Computed values

| crystal | symmetry | system | experimental value | theory | remark | result |
|---|---|---|---|---|---|---|
| TaN | P-62m | at 8 GPa | TaN (P-62m) at ambient pressure: volume 11.34 Å³/atom (diffraction) | hybrid DFT (HSE06) | - | cell volume per atom 11 Å³ per atom |
| SnCa2S3 | Immm, #71 | - | - | hybrid DFT (HSE06) | doubtful: it includes the strain energy of another functional's geometry | formation energy from the elements -1.7 eV per atom |
| Mg2HfO4 | Fd-3m | at 8 GPa | - | hybrid DFT (HSE06) | - | computed Eg (direct) 6.579 eV |
| Sn2Zr6O | Fm-3m, #225 | - | - | DFT (r2SCAN) | - | density of states N(E) averaged over approximately EF ± 0.2 eV 1.029 states/eV per atom |
| CGa4Cl6O | R3m, #160 | - | - | r2SCAN+D3(BJ) | - | hole effective mass mh* harmonically averaged over directions 1.126 m_0 |
| ZnMg2PbSe4 | Pm, #6 | - | - | SCAN | doubtful: it includes the strain energy of another functional's geometry | formation energy from the elements -0.9 eV per atom |
| Ag2O3 | Fdd2, #43 | - | - | r2SCAN+D4+SOC | - | computed Eg (direct) 0.882 eV |
| WMoGe2Si2 | C2/m, #12 | - | - | DFT-PBEsol | - | formation energy from the elements -0.3 eV per atom |
| GaAuCuBO4 | I-4, #82 | - | - | DFT (r2SCAN) | - | density of states N(E) averaged over approximately EF ± 0.2 eV 0.604 states/eV per atom |
| LiCsTeCl6 | P312, #149 | under 4 GPa pressure | - | DFT (r2SCAN) | - | unit-cell edge length a 6.598 Å; c-axis lattice parameter 6.461 Å; theoretical density 3.273 g cm⁻³; mean distance to the closest neighbouring atom 2.567 Å; smallest first-neighbour distance of cesium 3.208 Å; maximum distance from Cs to its first-shell neighbors 3.208 Å |
| Fe6GaGe | P4/mmm | - | - | DFT (r2SCAN) | - | density of states N(E) averaged over approximately EF ± 0.2 eV 0.441 states/eV per atom; near-EF spin polarization 11.30 %; maximum spin magnetic moment on a single atom 2.663 μB |
| Sn6AuNi5 | R-3, #148 | - | - | hybrid DFT (HSE06) | - | computed energy gap 0.0 eV |
| GaY | Cmcm, #63 | - | - | optB88-vdW+SOC | - | density of states N(E) averaged over approximately EF ± 0.2 eV 0.849 states/eV per atom |
| Cu2AgRu | Pmm2, #25 | - | - | DFT (r2SCAN) | - | formation energy from the elements 0.4 eV per atom |
| Pb2SrSiCl2 | C2/m, #12 | - | - | hybrid DFT (HSE06) | - | computed energy gap 0.0 eV |
| Ti2HfRh3 | P4/mmm | - | - | DFT-PBEsol | without LO-TO splitting | highest phonon wavenumber at q = 0 (without LO–TO splitting) 268 cm⁻¹ |
| Zn2ScSbO6 | R3, #146 | ε_[0001] = +1.2%, uniaxial | - | MACE-MPA-0 (machine-learned potential) | - | strain energy 0.935 meV/atom; uniaxial tensile stress (negative in compression) 2.171 GPa |
| Al3Ga2InAs6 | P3m1, #156 | +4.5% equibiaxial strain in (0001), other strain components zero | - | PET-OMAD-S+D3(BJ) (machine-learned potential) | - | lowest ω_opt(Γ) (< 0 if imaginary) 33.28 cm⁻¹ |
| SnPb3S4 | Amm2, #38 | under biaxial strain of -0.8% in the (001) plane | - | r2SCAN+rVV10 | - | strain energy 1.378 meV/atom; mean in-plane stress σ∥ (positive = tensile) -1.109 GPa |
| ordered Mg0.5Zn0.5Zr2 | P4/mmm, #123 | - | - | DFT-PBEsol | without LO-TO splitting | highest phonon wavenumber at q = 0 (without LO–TO splitting) 225 cm⁻¹ |
| Sr3Ba3AsP2Br3 | Cm, #8 | - | - | PET-MAD-S 1.6 (machine-learned potential) | - | cell volume per atom 35 Å³ per atom |
| ZnV4GeC2 | P-6m2, #187 | - | - | rSCAN | - | cell volume per atom 12 Å³ per atom |
| L12 Al3Ti | Pm-3m, #221 | +1% equibiaxial strain in (001), other strain components zero | - | DFT (LDA) | - | density of states N(E) averaged over approximately EF ± 0.2 eV 0.610 states/eV per atom; ⟨vF⟩ 5.100 10⁵ m/s |
| WO3 | Pm-3m, #221 | +4.5% shear, axes [001] and [110] | - | DFT (LDA) | - | strain energy 5.905 meV/atom; shearing stress 3.099 GPa |